DFT results

We ran r2SCAN on Zr₂TaVN₄ [#156] and found that its theoretical band gap is 0.00 eV.
We ran MS-B86bl on SrYSi₄ [#119] (on the lattice of SrYAl4) and found that its theoretical band gap is 0.00 eV.
When Ag₂HgSnSe₄ [#121] is calculated with r2SCAN+D3(BJ), the theoretical band gap is 0.00 eV.
When Sr₂MnO₃ [#71] is calculated with r2SCAN+rVV10, the theoretical band gap is 0.00 eV.
We ran HSE06 on ordered Mo₀.₃₇₅W₀.₆₂₅ [#65] (on the lattice of Ta3W5) and found that its theoretical band gap is 0.00 eV.
When In₂BiSb [#99] is calculated with LDA, the theoretical band gap is 0.00 eV.
We ran PBEsol on Zn6S5Se [R3m] and found that its theoretical band gap is 1.56 eV.
When PdCu₂Al [#123] is calculated with r2SCAN, the theoretical band gap is 0.00 eV.
When ordered In₀.₂₅Ga₀.₇₅P₀.₅Sb₀.₅ [#160] (+1.5% shear strain between [11-20] and [1-100]) is calculated with PBEsol, the theoretical band gap is 0.00 eV.
When CsCl₃ [#166] (on the lattice of CsBr3) is calculated with LDA, the theoretical band gap is 2.33 eV.
When RbBeBr₃ [#36] is calculated with GW (G₀W₀@HSE06), the theoretical band gap is 7.05 eV.
We ran HSE06 on Zr₆Cr₃IrPt₂ [#65] and found that its theoretical band gap is 0.00 eV.
When CsNa₂LaCl₆ [#146] is calculated with HISS, the theoretical band gap is 7.19 eV.
We ran BEEF-vdW on ordered TaGe₀.₅Si₁.₅ [#99] and found that its theoretical band gap is 0.00 eV. Measurements on TaGe0.5Si1.5 (alloy) find a band gap of 0 eV (metallic, no gap).
When TiRhZn [#164] is calculated with MS2, the theoretical band gap is 0.00 eV.
When Ge₅Si [#156] (+1.6% uniaxial strain along [0001], other dimensions held) is calculated with PBEsol+SOC (remark: doubtful: the gap is so narrow that the bands may be crossed or inverted), the theoretical band gap is 0.08 eV.
We ran GW (G₀W₀@r2SCAN) on CaZrH₆ [#225] and found that its theoretical band gap is 5.06 eV.
We ran LDA on V₃CuN [#221] and found that its theoretical band gap is 0.00 eV.
We ran PBEsol on HfZr₂VN₄ [#139] (remark: not the ground state) and found that its theoretical band gap is 0.00 eV.
When K₂CaMgF₆ [#225] (on the lattice of Rb2CaMgF6) is calculated with HSE06, the theoretical band gap is 8.75 eV.
When WTiRu2C4 [Pmm2] is calculated with PBEsol, the theoretical band gap is 0.00 eV.
When Ta₂Ti₃Ir [#166] is calculated with revTPSS, the theoretical band gap is 0.00 eV.
We ran PBEsol on Ba2Au4ZnGaIn2 [C222] (-1% biaxial strain in the (001) plane) and found that its theoretical band gap is 0.00 eV.
When hcp Ni [P63/mmc] is calculated with HISS, the theoretical band gap is 0.00 eV. In experiments on Ni (Fm-3m), the band gap is 0 eV (a metal, no gap).
We ran DD-RSH-CAM on Ba₂LaBiO₆ [#12] and found that its theoretical band gap is 4.68 eV. In the lab, it shows an optical gap of 1.77 eV (monoclinic double perovskite, powder, diffuse reflectance).
When NbSiP [#129] (+4.5% shear strain between [001] and [110]) is calculated with vdW-DF-C09, the theoretical band gap is 0.00 eV.
We ran MN15-L on CdZn3Se3Te [Pmm2] and found that its theoretical band gap is 1.39 eV.
When GaAl₂NP₂ [#156] (+0.5% biaxial strain in the (0001) plane) is calculated with LDA (remark: doubtful: the gap is so narrow that the bands may be crossed or inverted), the theoretical band gap is 0.09 eV.
When IrPt₂ [#164] is calculated with HSE06, the theoretical band gap is 0.00 eV.
When Zr₂VW [#166] is calculated with LDA, the theoretical band gap is 0.00 eV.
We ran PBEsol on SrCaSi [F-43m] and found that its theoretical band gap is 0.35 eV.
We ran TASK on W2Mo [Cmcm] and found that its theoretical band gap is 0.00 eV.